DFT results

Cu3Au-type TaIr₃
functional: r2SCAN meta-GGA
volume: 14.8 Å^3/atom
expt.: volume 14.67 Å³/atom (diffraction)

hexagonal CaAcIn in #194, (112̄3) facet
functional: r2SCAN meta-GGA
vacuum work function: 2.91 eV

UCoSn in P-62m
functional: r2SCAN meta-GGA
maximum local magnetic moment: 2.22 Bohr magnetons
volume magnetization μ0M: 0.42 T
magnitude of the spin polarisation of the Fermi-level density of states: 60 %
expt.: saturation moment per atom 0.4033 μB

rock-salt indium(II) selenide in #225, (331) facet
functional: RPBE
vacuum work function: 4.03 eV
expt.: InSe (R3m): work function 4.5 eV ((001) face, XPS secondary-electron cutoff)

monoclinic GaAl₇N₈ in #8, Mg_Al center
functional: the study of a defect (r²SCAN, against HSE06's band edges, with one trapped carrier's self-interaction removed)
defect formation enthalpy at mid-gap EF under the growth conditions most favourable to the defect: 0.53 eV

monoclinic iron(III) vanadate in #9
functional: r2SCAN meta-GGA
bulk modulus B: 116 GPa
expt.: FeVO4 (P2/c): bulk modulus 174 GPa (high-pressure powder XRD)

hexagonal Ti₂Nb₂SiC₃ in #194, (101̄0) facet
functional: r2SCAN meta-GGA
vacuum work function: 3.95 eV

tetragonal KInTe₂ in #140
functional: r²SCAN+rVV10
density ρ: 5.01 g/cm3
cohesion energy: 3.03 eV atom⁻¹

cubic La₈GaAl₇O₂₄ in #221, (110) facet
functional: HSE06, as a correction to r²SCAN
HSE06 electron affinity: 2.13 eV
HSE06 ionization potential: 6.99 eV

monoclinic ZnPSeS₂ in #12
functional: r2SCAN meta-GGA
ΔHf: -0.47 eV atom⁻¹

hexagonal YCuPb in #186, (101̄3) facet
functional: r2SCAN meta-GGA
surface energy γ: 1.22 J/m2

cubic Sr₂Ir in #225
functional: r2SCAN meta-GGA
volume: 31.2 Å^3/atom

SrAgP in P63/mmc, temperature: 300, doping: 20
functional: r²SCAN's bands with HSE06's correction to the gap (with spin-orbit coupling)
calculated Eg with SOC (negative values indicate band overlap): 0.88 eV

tetragonal Hg₂SnSiP₄ in #82
functional: r²SCAN+rVV10
elongation ratio of the Wulff shape: 1
Wulff shape flatness: 1
fraction of the Wulff shape covered by the predominant {hkl} family: 30 %
weighted surface energy of the Wulff shape: 0.80 J/m2
ΔEf (5 nm particle): 0.082 eV atom⁻¹
sphericity of the Wulff shape: 0.97

tetragonal rhenium monosilicide in #129, (110) facet
functional: r2SCAN meta-GGA
surface energy γ: 2.14 J/m2

indium monoantimonide
functional: r2SCAN meta-GGA
density ρ: 5.58 g/cm3
ΔE vs. competing phases: -233 meV atom⁻¹
cohesion energy: 2.72 eV atom⁻¹
expt.: density 5.7751 g/cm³ (zincblende, 300 K), cohesive energy 128 kcal/mol (zincblende)